{"compound": "zinc-blende BP", "space_group": "F-43m", "method": "r2SCAN meta-GGA", "volume per atom [Å³ per atom]": 12, "experimental value": "volume 11.68 Å³/atom (diffraction)"}
{"compound": "CaAl2Si2-type BaCd2As2", "space_group": "P-3m1", "method": "r2SCAN+D3(BJ)", "volume per atom [Å³ per atom]": 27}
{"compound": "rhombohedral PtNiSi4", "space_group": "R-3m", "method": "PET-OMat-S (machine-learned potential)", "volume per atom [Å³ per atom]": 15}
{"compound": "hexagonal Lu", "space_group": "P63/mmc", "system": "pressure: 2 GPa", "method": "GGA-PBE", "volume per atom [Å³ per atom]": 28, "experimental value": "Lu (P63/mmc) at ambient pressure: volume 29.69 Å³/atom (diffraction)"}
{"compound": "Mg2Si", "space_group": "Fm-3m", "method": "WC", "volume per atom [Å³ per atom]": 22, "experimental value": "volume 21.34 Å³/atom (diffraction)"}
{"compound": "rock-salt NaF", "system": "under uniaxial strain of -1% in the [111] direction", "method": "GGA-PBEsol", "volume per atom [Å³ per atom]": 12, "experimental value": "unstrained NaF (Fm-3m): volume 12.44 Å³/atom (303 K, diffraction)"}
{"compound": "tetragonal Sc2GaC2", "space_group": "I4/mmm", "method": "r2SCAN+rVV10", "volume per atom [Å³ per atom]": 14}
{"compound": "trigonal ScAl2N3", "space_group": "P3m1", "method": "GGA-PBE", "volume per atom [Å³ per atom]": 12}
{"compound": "fcc Pb", "system": "pressure: 4 GPa", "method": "PET-OMAD-S (machine-learned potential)", "volume per atom [Å³ per atom]": 28, "experimental value": "Pb (Fm-3m) at ambient pressure: volume 30.32 Å³/atom (diffraction)"}
{"compound": "WC-type NbN", "space_group": "P-6m2", "system": "pressure: 4.5 GPa", "method": "AM05", "volume per atom [Å³ per atom]": 10, "experimental value": "NbN (P-6m2) at ambient pressure: volume 10.44 Å³/atom (diffraction)"}
{"compound": "spinel ZnIn2O4", "method": "revPBE+D3(BJ)", "volume per atom [Å³ per atom]": 13}
{"compound": "cubic BN", "system": "biaxial ε_∥ = -0.5%, (111) plane", "method": "non-SCC DFTB (tight binding)", "volume per atom [Å³ per atom]": 6, "experimental value": "unstrained BN (F-43m): volume 5.91 Å³/atom (diffraction)"}
{"compound": "NiAs-type SnCu", "space_group": "P63/mmc", "system": "-2% uniaxial strain along [0001]", "method": "GGA-PBEsol", "volume per atom [Å³ per atom]": 18, "experimental value": "unstrained SnCu (P63/mmc): volume 19.33 Å³/atom (diffraction)"}
{"compound": "trigonal ordered Sn0.25Si0.75", "space_group": "P3m1", "system": "biaxial ε_∥ = -2.4%, (0001) plane", "method": "vdW-DF-cx", "volume per atom [Å³ per atom]": 23}
{"compound": "fluorite-type SrCl2", "system": "pressure: 1 GPa", "method": "GGA-PBEsol", "volume per atom [Å³ per atom]": 27, "experimental value": "SrCl2 (Fm-3m) at ambient pressure: volume 28.30 Å³/atom (diffraction)"}
{"compound": "Mg2SiO4", "space_group": "Fd-3m", "method": "PET-OMAD-S+D3(BJ) (machine-learned potential)", "volume per atom [Å³ per atom]": 9, "experimental value": "volume 9.36 Å³/atom (diffraction)"}